Simulation summary

formula; symmetry; system; expt.; method; result
K2BaPuBr8; P2/m; -; -; r2SCAN+U; magnetisation 0.096 T
Gd2Si4CN6; P21/c; -; -; r2SCAN; "electrons per atom (filled shells, Gd 5d) 1.3; band centre from the valence band top (filled shells, Gd 5d) -2.65 eV; electrons per atom (filled shells, Gd 4f) 7.1; band centre from the valence band top (filled shells, Gd 4f) -3.44 eV; electrons per atom (filled shells, Si 3p) 1.3; band centre from the valence band top (filled shells, Si 3p) -4.49 eV"
Pd4AgSb; C2/m; -; -; r2SCAN; "states at the Fermi level per eV per atom of its element (Pd 4d) 0.32; states at the Fermi level per eV per atom of its element (Ag 4d) 0.075; states at the Fermi level per eV per atom of its element (Sb 5s) 0.096; states at the Fermi level per eV per atom of its element (Sb 5p) 0.50"
Pt3Zn; Cmmm; -; Pt3Zn (Pm-3m): volume 14.75 Å³/atom (diffraction); r2SCAN; volume 14.8 Å³/atom
Tl2SnTeSe; P2_1/m; -; -; r2SCAN+rVV10; "nearest neighbours (Sn–Se) 2.67 Å; nearest neighbours (Sn–Te) 2.96 Å; nearest neighbours (Tl–Se) 3.01 Å"
Hf7SiO16; P-1; -; -; r2SCAN; "mean Bader basin volume (Hf) 9.9 Å³; mean Bader basin volume (Si) 2.9 Å³; mean Bader basin volume (O) 12.3 Å³"
GdFe4B; P6/mmm; 155Gd Mössbauer spectrum; -; r2SCAN; mean isomer shift against a source in SmPd3 0.19 mm/s
Ti3Mn2In; P4/mmm; -; -; r2SCAN; volume 15.0 Å³/atom
VFeIr6; P4/mmm; -; -; r2SCAN; "mean Bader charge (V) 1.42 e; mean Bader charge (Fe) 0.91 e; mean Bader charge (Ir) -0.39 e"
Cs3Cd2PuBr9; P-3m1; -; -; r2SCAN+U; "states at the Fermi level per eV per atom of its element (Cd 4d) 0.001; states at the Fermi level per eV per atom of its element (Pu 6d) 0.021; states at the Fermi level per eV per atom of its element (Pu 5f) 2.72; states at the Fermi level per eV per atom of its element (Br 4p) 0.029"
KFeMo2O8; C2/c; -; -; r2SCAN+U shifted to the HSE06 gap; "refractive index at long wavelengths 1.92; electronic permittivity 3.70; refractive index at 589 nm 1.98; birefringence at long wavelengths 0.014; birefringence at 589 nm 0.010; Abbe number 21"
Li2MnGeSe4; Pmn2_1; -; -; r2SCAN shifted to the HSE06 gap; "refractive index at 589 nm (along a) 2.49; refractive index at 589 nm (along b) 2.42; refractive index at 589 nm (along c) 2.47"
Ce(SH)2Br; P2_1/m; -; -; r2SCAN; "electrons per atom (filled shells, Ce 5d) 1.6; electrons per atom (filled shells, Ce 4f) 1.2; band centre from the valence band top (filled shells, Ce 4f) -0.17 eV; electrons per atom (filled shells, H 1s) 0.5; band centre from the valence band top (filled shells, H 1s) -5.77 eV; electrons per atom (filled shells, S 3p) 4.6"
URuAl; P-62m; -; -; r2SCAN; "interband ε2 (3 eV) 20; interband ε2 (5 eV) 9.6"
RbTbCdTe3; Cmcm; -; -; r2SCAN+rVV10; "band centre from the valence band top (filled shells, Te 5s) -10.47 eV; electrons per atom (filled shells, Te 5p) 4.8; band centre from the valence band top (filled shells, Te 5p) -1.84 eV"
1T-nickel ditelluride; -; -; -; r2SCAN+rVV10; "mean Bader charge (Ni) 0.07 e; mean Bader charge (Te) -0.03 e"
SmRuGe; P4/nmm; -; -; r2SCAN; "permittivity at 633 nm (ε1) 6.0; permittivity at 633 nm (ε2) 14"
C10H14Cl2CoN2O2; P-1; -; -; r2SCAN+rVV10; "electrons per atom (filled shells, C 2p) 2.9; band centre from the valence band top (filled shells, C 2p) -5.68 eV; electrons per atom (filled shells, O 2p) 5.0; band centre from the valence band top (filled shells, O 2p) -5.78 eV; electrons per atom (filled shells, Cl 3p) 5.7; band centre from the valence band top (filled shells, Cl 3p) -2.30 eV"
Ga2Te2S; Imm2; -; -; r2SCAN+rVV10; "bulk over shear modulus 1.51; longitudinal sound speed 3.39 km/s; transverse sound speed 2.01 km/s; mean sound speed 2.23 km/s; Debye temperature 218 K; minimum lattice thermal conductivity 0.44 W/(m K)"
RbKMnCl4; P2_1/m; -; -; r2SCAN+U+rVV10; "mean Bader basin volume (Rb) 28.3 Å³; mean Bader basin volume (K) 21.3 Å³; mean Bader basin volume (Mn) 13.6 Å³; mean Bader basin volume (Cl) 36.1 Å³"
ScMgZrCu; P4mm; -; -; r2SCAN; states at the Fermi level 0.95 per eV per atom
UBe13; Fm-3c; -; plasma energy 5.9 eV (free-carrier plasma energy, reflectivity); r2SCAN; "plasma frequency 2.29 eV; rms Fermi velocity 3.11 ×10⁵ m/s; resistivity times mean free path 31.7 ×10⁻¹⁶ Ω m²"
SmAuBi2; P4/nmm; -; -; r2SCAN+rVV10; energy of formation -0.64 eV/atom
chromic arsenate (CrAsO4); Imma; -; -; HSE06; calculated least direct gap 4.49 eV